{"formula": "CrN", "sg": "Immm", "xc": "r²SCAN", "volume per atom [Å3/atom]": 9, "experiment": "CrN (Fm-3m): volume = 8.92 Å³/atom (diffraction)"}
{"formula": "PuSbI6", "sg": "C2, No. 5", "xc": "r2SCAN+rVV10", "volume per atom [Å3/atom]": 43}
{"formula": "Ag0.492Rh0.508", "sg": "Fm-3m", "case": "random alloy", "xc": "r²SCAN", "volume per atom [Å3/atom]": 15}
{"formula": "CaAl0.5V1.5O4", "sg": "P21/c, No. 14", "case": "random substitutional alloy", "xc": "r2SCAN+U", "volume per atom [Å3/atom]": 10}